Calculated properties

- orthorhombic MgSc2In (Pmmm): DFT-r2SCAN electron-phonon resistivity at 300 K 28.0 μΩ cm
- orthorhombic MoPt2 (Immm): PET-OMat-S (machine-learned potential) volume 15.4 Å³/atom [measured: volume 15.06 Å³/atom (diffraction)]
- ScAgS2 (P-421m): DFT-HSE06 calculated bandgap energy 1.71 eV
- orthorhombic Ca3SeC3 (Cmmm): DFT-HSE06 electron effective mass 0.43 m_0